Simulation summary

formula	symmetry	functional	result	observed
LiMnBO3 (lithium manganese borate)	P-6, no. 174	r2SCAN	density 3.33 g/cm³; energy above competing phases -7 meV/atom; cohesive energy 5.60 eV/atom	-
Nb7B6C3	Cmmm	PBE	volume 10.6 Å³/atom	volume 10.53 Å³/atom (diffraction)
Li2SiO3 (lithium metasilicate)	P3_1, no. 144	r2SCAN	density 2.55 g/cm³; energy above competing phases 38 meV/atom; cohesive energy 5.42 eV/atom	Li2SiO3 (Cmc21): density 2.52 g/cm³
NaLaCr2O8	I-4, no. 82	r2SCAN	density 4.18 g/cm³; cohesive energy 5.28 eV/atom	-
CaPt4Bi	F-43m, no. 216	r2SCAN	net magnetic moment 0.00 μB/atom	-
Th2UTe6	Immm	PBE	density 8.31 g/cm³; energy above competing phases 140 meV/atom; cohesive energy 4.59 eV/atom; states at Fermi level 0.63 per eV per atom	-
CaZn2Ge2	I4/mmm, no. 139	r²SCAN+rVV10	volume 18.9 Å³/atom	volume 19.23 Å³/atom (diffraction)
CuMnCrO6	P-1, no. 2	r²SCAN+U	largest atomic moment 2.60 μB; magnetisation 0.00 T; lead of parallel spins over the best other order -23.4 meV per magnetic atom	-
K2Lu2CuO5	P-3m1, no. 164	r²SCAN+rVV10	formation energy -2.54 eV/atom	-
Tl2MnF6	F-43m, no. 216	r²SCAN+U	density 6.17 g/cm³; energy above competing phases 77 meV/atom	-
Rb4BiAs3	C222_1, no. 20	r²SCAN+rVV10	net magnetic moment 0.00 μB/atom	-
AgSbP2Se6	P-31c, no. 163	HSE06	calculated least direct gap 1.89 eV	-